When AtCl3 in Cmc21 is calculated with HSE06+D3 (remark: doubtful: it relaxed to a cell whose proportions differ from the given one's by over 8%), the atomic volume is 34.3 Å3/atom.

We ran PET-OMat-S (machine-learned potential) on Pd3NiLa2As4 in C222, #21 and found that its atomic volume is 19.3 Å3/atom.

When Li2IBr in I-42d, #122 is calculated with GGA-PBEsol, the atomic volume is 27.9 Å3/atom.

We ran MACE-MPA-0 (machine-learned potential) on GaZnPO in Pca2_1, #29 and found that its atomic volume is 15.9 Å3/atom.

We ran GGA-PBEsol on CuCaAs in P6_3/mmc, #194 and found that its atomic volume is 19.3 Å3/atom.

When MoTa3 in Fm-3m, #225 is calculated with SCAN+rVV10, the atomic volume is 16.9 Å3/atom.

We ran r2SCAN+rVV10 on HfTe2 in P6_3mc, #186 (ε_biax = -1% in the (0001) plane) and found that its atomic volume is 30.9 Å3/atom.

When GaInBa6O10 in I-42m, #121 (ε_biax = +3% in the (001) plane) is calculated with GGA-PBEsol, the atomic volume is 17.8 Å3/atom.

We ran HSE06 on pyrite-type SnO2 and found that its atomic volume is 11.0 Å3/atom. When SnO2 (P42/mnm) is measured, the volume is 11.92 Å³/atom (diffraction).

When Eu2Cu2In in Immm is calculated with HSE06, the atomic volume is 25.1 Å3/atom.

When Cu3CrTe4 in P-43m, #215 is calculated with HSE06, the atomic volume is 26.8 Å3/atom.

We ran HSE06 on Co2CrVTa2 in C2/m, #12 and found that its atomic volume is 13.1 Å3/atom.

We ran GGA-PBEsol on AlGaSi2O6 in P31m and found that its atomic volume is 11.4 Å3/atom.

When CaBaSb in P4/nmm, #129 is calculated with PET-OMat-S (machine-learned potential), the atomic volume is 38.0 Å3/atom.

We ran mBEEF on AgScTe2 in R3m, #160 and found that its atomic volume is 29.3 Å3/atom.

When Cu3Ag5 in P4/mmm, #123 is calculated with PET-OMat-S (machine-learned potential), the atomic volume is 15.6 Å3/atom.

When Pb2Cd2S3Te in Pm (+4.5% uniaxial strain along [010]) is calculated with r²SCAN, the atomic volume is 30.8 Å3/atom.

We ran r2SCAN+D3(BJ) on CN6O in Pnma, #62 (8 GPa) and found that its atomic volume is 10.0 Å3/atom. When CN6O (Pnma) at ambient pressure is measured, the volume is 13.58 Å³/atom (150 K, diffraction).

When SnAuZr6 in Pm-3, #200 is calculated with GGA-PBEsol, the atomic volume is 20.8 Å3/atom.

We ran PET-OMat-S (machine-learned potential) on SnAlMg6 in P4/mmm, #123 and found that its atomic volume is 21.8 Å3/atom.

When Mg8SeSTe6 in Pm (+2% uniaxial strain along [010]) is calculated with PET-MAD-S 1.6+D3(BJ) (machine-learned potential), the atomic volume is 30.8 Å3/atom.

When D019 Fe3Sn in P63/mmc (-0.5% uniaxial strain along [1-100]) is calculated with HSE12, the atomic volume is 15.0 Å3/atom. As measured, unstrained Fe3Sn (P63/mmc) has a volume of 13.98 Å³/atom (diffraction).

When AlGa4SbAs4 in R3m, #160 is calculated with MACE-MPA-0 (machine-learned potential), the atomic volume is 24.7 Å3/atom.

When ZnIrFeHf in F-43m, #216 is calculated with r²SCAN, the atomic volume is 15.1 Å3/atom.

We ran LDA on InGa3AsSb3 in R3m (-4.5% biaxial strain in the (0001) plane) and found that its atomic volume is 26.1 Å3/atom.

When InAuNiPd in Pmmm, #47 (ε_biax = -3% in the (001) plane) is calculated with OFR2, the atomic volume is 14.9 Å3/atom.

We ran MS1 on Ag2POF5 in Imm2, #44 and found that its atomic volume is 16.6 Å3/atom.

When TaMgN2 in P4/mmm, #123 is calculated with rMS-RPBEl, the atomic volume is 10.3 Å3/atom.

When AlBP2 in P-4m2, #115 (ε_biax = +1% in the (001) plane) is calculated with r²SCAN, the atomic volume is 16.1 Å3/atom.

We ran r²SCAN on Pd2Si in P-62m, #189 and found that its atomic volume is 14.1 Å3/atom. As measured, it has a volume of 13.94 Å³/atom (diffraction).

When Cd2AgZn in Pm is calculated with GGA-PBEsol, the atomic volume is 17.9 Å3/atom.

When CaTiF6 in C2/m is calculated with LDA, the atomic volume is 16.6 Å3/atom. In the lab, CaTiF6 (R-3m) shows a volume of 16.99 Å³/atom (diffraction).